First-principles data

Within B3LYP, beta-Si$_{3}$N$_{4}$ (starting from the P63 structure) is found to have a calculated minimum vertical band gap of 6.508 eV. In experiments on Si3N4 (γ, spinel, Fd-3m), the band gap is 5.05 eV.
Within GGA-PBEsol, CCr$_{2}$ (No. 164) is found to have a lowest ω$_{opt}$(Γ) (< 0 if imaginary) of 270.9 cm^-1.
Within HSE06 hybrid DFT, AlGaMgO4 (R3m) is found to have a calculated minimum vertical band gap of 4.706 eV.
Within r2SCAN meta-GGA, Fe$_{4}$STe$_{3}$ (No. 25) is found to have a net magnetic moment μ of 1.20 μB/atom.
Fe$_{2}$GeSi (No. 4) (at 1.5 gigapascals) was studied in GGA-PBE, where its atomic volume equals 11.8 Å³/atom.
Mo$_{3}$C$_{2}$Si (No. 194) was studied in DFT-LDA, where its DOS near E$_{F}$ (about ±0.4 eV) equals 0.659 states/eV per atom.
Within PBE+D3(BJ), Ga$_{2}$CdO$_{4}$ spinel is found to have a calculated minimum vertical band gap of 1.677 eV. When Ga2CdO4 (Fd-3m) is measured, the band gap is 3.5 eV (powder, diffuse reflectance).
Within PBE+D3(BJ), Ga$_{2}$InP$_{3}$ (No. 156) (keeping the InGa$_{2}$As$_{3}$ lattice) is found to have a calculated minimum vertical band gap of 0.324 eV.
Within HSE06@PBE, In$_{2}$HgAs$_{2}$Br$_{2}$ (No. 5) is found to have a calculated minimum vertical band gap of 1.968 eV.
TiWSSe$_{3}$ (No. 156) was studied in PBE+D3(BJ), where its DOS near E$_{F}$ (about ±0.2 eV) equals 0.204 states/eV per atom.
CrBa$_{2}$Si$_{2}$O$_{8}$ (No. 100) was studied in WC, where its max. atomic spin moment m$_{s}$ equals 1.888 Bohr magnetons.
Al$_{3}$InO$_{6}$ (No. 148) (keeping the InGa$_{3}$O$_{6}$ lattice) was studied in HSE06 hybrid DFT, where its calculated minimum vertical band gap equals 4.492 eV.